Simulation summary

Crystal; Symmetry; Functional; Remark; Result; experiment
Aea2 Si2CN4(100) on Fm-3m PbTe(100), fit 2; -; r²SCAN+rVV10 with HSE06 band edges; -; "barrier height for holes going from Si2CN4 to PbTe -2.67 eV; barrier height for electrons going from PbTe to Si2CN4 2.71 eV"; -
orthorhombic SrGa2Si2O8; Pnma, orthorhombic; DFT (r2SCAN); -; average volume per atom 14.0 Å³/atom; SrGa2Si2O8 (C2/c): volume = 13.97 Å³/atom (diffraction)
Ba3MgNb2O9(11-20) on GaAs(110); -; r²SCAN+rVV10 with HSE06 band edges; -; "barrier height for holes going from Ba3MgNb2O9 to GaAs -3.56 eV; barrier height for electrons going from GaAs to Ba3MgNb2O9 -0.609 eV"; -
Ni(100) on a monoclinic HfZrO4(001) [ferroelectric hafnia (100)] substrate; -; r²SCAN+rVV10; this method failed a lab check: work of separation; W_sep 2.01 J m-2; -
YP(100) deposited on SrCN2(01-12); -; r²SCAN+rVV10 with HSE06 band edges; this method failed a lab check: a barrier's change between two metals on one substrate; "φBn 1.94 eV; φBp 2.47 eV"; -
Ni(111) deposited on InGaN2(010) [wurtzite (10-10)]; -; r²SCAN+rVV10 with HSE06 band edges; this method failed a lab check: a barrier's change between two metals on one substrate; "φBn 0.119 eV; φBp 1.48 eV"; -
BaBiO3(10-1) on a TiPtGe(110) substrate; -; r²SCAN+rVV10; -; "W_sep 3.41 J m-2; shortest interatomic distance across the interface 1.84 Å; interface dipole 0.351 eV"; -
Ba2PCl(0001) on SnO2(100), lattice match 2; -; r²SCAN+rVV10 with HSE06 band edges; -; "barrier height for holes going from Ba2PCl to SnO2 2.93 eV; barrier height for electrons going from SnO2 to Ba2PCl 1.89 eV"; -
Pd(111) on an Al5C3N(0001) substrate, lattice match 2; -; r²SCAN+rVV10; this method failed a lab check: work of separation; W_sep 2.33 J m-2; -
AgAlTe2(101) on ZnSe(110); -; r²SCAN+rVV10 with HSE06 band edges; -; "barrier height for holes going from AgAlTe2 to ZnSe 0.624 eV; barrier height for electrons going from ZnSe to AgAlTe2 0.245 eV"; -
SrRuO3(010) on a LaCd(100) substrate; -; r²SCAN+rVV10; -; "W_sep 5.67 J m-2; shortest interatomic distance across the interface 2.33 Å; ΔΦ (SrRuO3 relative to LaCd) 1.90 eV"; -
PtSTe/MoSeS vdW heterojunction; -; r²SCAN+rVV10 with HSE06 band edges; -; barrier height for electrons going from MoSeS to PtSTe 0.468 eV; -
GaAs(100)/Ca interface; -; r²SCAN with HSE06 band edges; "this method failed a lab check: a barrier's change between two contacts on one III–V crystal; this method failed a lab check: a barrier's change between two nitrides or other such compounds on Si or Ge"; "φBn -0.0742 eV; φBp 1.30 eV"; Ca on GaAs: Schottky barrier for electrons = 0.56 eV (300 K, n-type, highest reported value)
Pnma CoB(001) on Pmn21 Cu2ZnSiS4(010); -; r²SCAN+rVV10 with HSE06 band edges; this method failed a lab check: a barrier's change between two metals on one substrate; "φBn 1.42 eV; φBp 1.28 eV"; -
Rh(111) on a TiS3(001) substrate; -; r²SCAN+rVV10; -; "shortest interatomic distance across the interface 2.29 Å; interface dipole 0.218 eV"; -
Na(110) on a Gd2BiO2(001) substrate, lattice match 2; -; r²SCAN+rVV10; -; "W_sep 1.45 J m-2; shortest interatomic distance across the interface 3.03 Å; ΔΦ (Na relative to Gd2BiO2) -1.97 eV"; -